Computed values

* CsRb2KS2 in P-4m2, +3.6% uniaxial strain along [100]: PBEsol calculated energy gap 1.97 eV
* InGa2N2As in No. 156, ε_biax = +1.2% in the (10-10) plane: HSE06 calculated energy gap 0.00 eV
* CsRbGeBr4 in No. 107, ε_biax = +1% in the (110) plane: r2SCAN calculated energy gap 1.37 eV
* ordered LaGaTe0.5Se1.5 in No. 6: r²SCAN+SOC calculated energy gap 0.74 eV
* Pd3Pt in I4/mmm, on the lattice of Rh3Pt: HSE06 calculated energy gap 0.00 eV
* monoclinic Y2O3: DD-RSH-CAM calculated energy gap 7.05 eV; vs experimental value: Y2O3 (cubic, Ia-3): band gap 5.6 eV
* PtPdSi4 (platinum palladium silicide) in No. 123, pressurized to 5 GPa: OFR2 calculated energy gap 0.00 eV
* CuInAl3GaO8 in R3m: r2SCAN calculated energy gap 0.17 eV
* LaMg4Ge3 (lanthanum magnesium germanide) in No. 123: MS1 calculated energy gap 0.00 eV
* intermetallic SrCoIn2 in No. 63: HSE06 calculated energy gap 0.00 eV
* cubic perovskite BaZrO3, +1% axial strain in the [001] direction: B3PW91 calculated energy gap 4.85 eV; vs experimental value: unstrained BaZrO3 (cubic perovskite, Pm-3m): band gap 4.74 eV (UV-visible transmittance)
* NOF in No. 19, pressurized to 1.5 GPa: LDA (remark: doubtful: the cells may differ in a second way, such as a distortion that only some of them made, so their differences needn't come from the stated change) calculated energy gap 2.61 eV
* CdHgZn2Se4 in Cm: HSE06 calculated energy gap 1.29 eV
* ZrNiGe (zirconium nickel germanide) in No. 189: PBEsol calculated energy gap 0.00 eV
* ordered GaAs0.5P0.5 in No. 115, superlattice period 4 + 4: MN12-SX calculated energy gap 1.81 eV; vs experimental value: GaAs0.5P0.5 (alloy, F-43m): band gap 2.05 eV
* wurtzite CdS: r2SCAN calculated energy gap 1.62 eV; vs experimental value: band gap 2.42 eV
* GdCuO2 (gadolinium copper oxide) in No. 194, ε_biax = -3% in the (0001) plane: PBEsol+SOC calculated energy gap 2.13 eV
* TaMnTe4 (tantalum manganese telluride) in No. 10: HSE06 calculated energy gap 0.00 eV
* MoN2F4 in P-1: LDA+SOC calculated energy gap 0.00 eV
* intermetallic Mg2Rh in No. 12: HISS calculated energy gap 0.00 eV
* Ag2CuSnS4 (silver copper tin sulfide) in No. 82: vdW-DF3-opt2 calculated energy gap 0.00 eV
* CsKSe (cesium potassium selenide) in No. 216, with the lattice vectors of CsKS: mBEEF calculated energy gap 2.67 eV
* Li2Ba2ZrS5 in C2/m, -0.5% biaxial strain in the (001) plane: GW (G0W0 from r²SCAN) calculated energy gap 2.35 eV
* Cs2RuClBr5 in I4mm: HSE12s (remark: doubtful) calculated energy gap 2.03 eV